Calculated properties

r²SCAN predicts that hexagonal Mg5PdAl3 intermetallic in P-62m has an integrated solar absorptance A_sol of an optically flat surface of 19 %, a plasmonic figure of merit −ε′/ε″ at 532 nm of 1.48, an optical reflectivity at a wavelength of 532 nm of 80 % and a visible light transmittance of a film 10 nm thick of 17 %.
HSE predicts that hexagonal BaNb2WSe6 (barium niobium tungsten selenide) in P-62m has a theoretical band-gap energy of 1.55 eV.
HSE gives orthorhombic NaZnP (sodium zinc phosphide) in Pnma an average volume per atom of 17.8 Å3/atom.
GGA-PBEsol predicts that trigonal CuSn3S8 (copper tin sulfide) in P-3m1 has a theoretical density of 4.70 g/cm³ and a DOS at the Fermi level of 0.69 per eV per atom.
a fit to the RPA's screening (on r²SCAN's bands) predicts that chalcopyrite CuGaSe2 in I-42d has an inverse screening length of 1.21 Å⁻¹.
r²SCAN predicts that CsSbO2 in C2/c has a theoretical density of 4.91 g/cm³.
GGA-PBEsol predicts that tetragonal BaMg2Ag4Ge2 (barium magnesium silver germanide) in P4/mmm has an average volume per atom of 20.2 Å3/atom.
r²SCAN predicts that Pd2Si in P-62m has a mean absorption cross section per unit volume of a small sphere in water at wavelengths from 700 to 1350 nm of 5.8 μm² per μm³ and a mean absorption cross section per unit volume of a small sphere in water at wavelengths from 400 to 700 nm of 13.1 μm² per μm³.
r²SCAN+rVV10 predicts that monoclinic BiNbO2Cl4 in Pm has an average volume per atom of 23.3 Å3/atom.
r²SCAN, averaged at 300 K predicts that smithsonite (ZnCO3) in R-3c has an avg. m_h* of 1.82 m0.
HSE predicts that orthorhombic Nd2TiO2Se3 in Cmcm (remark: 4f levels left out) has a theoretical minimum direct energy gap of 0.88 eV.
r²SCAN predicts that orthorhombic NiRuIr intermetallic in Imm2 has a formation energy of -0.01 eV per atom.
HSE predicts that monoclinic CsPdPtSe3 (cesium palladium platinum selenide) in C2/m has a theoretical band-gap energy of 1.82 eV.
r²SCAN+rVV10 gives orthorhombic Bi2O2(CN2) in Cmce a formation energy of -0.57 eV per atom.
DD-r²SCANH with spin-orbit coupling gives orthorhombic Sr3Sc2O5I2 in Cmcm a theoretical band-gap energy of 6.07 eV.
GGA-PBE gives tetragonal LiF (lithium fluoride) in P42/mnm (compare: structure) a PBE-optimized volume of 10.83 Å3/atom and a PBE formation energy of -2.945 eV per atom. Experimentally, LiF (Fm-3m) has a volume of 8.17 Å³/atom (diffraction) and a formation enthalpy of -616.9 kJ/mol, or -3.197 eV/atom (298 K, NIST-JANAF thermochemical tables).
a learned potential, Reuss's bound at 300 K, on a structure that the potential relaxed and DFT didn't predicts that monoclinic Nb5Co3B10 (niobium cobalt boride) in C2/m has a K_R (300 K, MLIP) of 278.2 GPa.
r²SCAN predicts that ScCuBe2 in R-3m has a formation energy of -0.18 eV per atom.
Boltzmann equation in PET-MAD, on a structure that the potential relaxed and DFT didn't predicts that orthorhombic LuYSc2O6 (lutetium yttrium scandium oxide) in Pmc21 (temperature: 300) has a κ_C/(κ_P + κ_C) at 300 K (phonon BTE, ML potential) of 27 %, a MLIP-BTE ratio of four-phonon to total scattering for heat-conducting modes at T = 300 K of 7 % and a phonon mean free path at 50% cumulative lattice thermal conductivity at 300 K (BTE, machine-learning potential) of 6.1 nm.
r²SCAN predicts that trigonal Cu2SeI in P-3m1 has an average volume per atom of 23.5 Å3/atom.
r²SCAN gives orthorhombic Th2TcN3 (thorium technetium nitride) in Immm (remark: the magnetic order is undecided) a net magnetic moment μ of 0.00 μB/atom.
the Bethe-Salpeter equation (on r²SCAN's bands) gives AgTiO2F perovskite a BSE binding energy of the lowest singlet exciton of 0.208 eV, an energy separation from S_1 to the first bright excitonic state of 0.000 meV, a total oscillator strength f_tot of the first bright exciton of 0.87 per nm³, an oscillator strength of the first bright exciton along its strongest polarization direction of 1.3 per nm³ and an exciton singlet–triplet splitting of 6.7 meV.
Boltzmann equation in PET-MAD, on a structure that the potential relaxed and DFT didn't predicts that orthorhombic Ba3GeS in Pnma (temperature: 300) has a κ_C/(κ_P + κ_C) at 300 K (phonon BTE, ML potential) of 24 %, a MLIP-BTE ratio of four-phonon to total scattering for heat-conducting modes at T = 300 K of 10 % and a phonon mean free path at 50% cumulative lattice thermal conductivity at 300 K (BTE, machine-learning potential) of 6.4 nm.
r²SCAN predicts that hexagonal lithium cadmium borate (remark: without LO-TO splitting) has a highest Γ-point phonon frequency of 1325 cm⁻¹.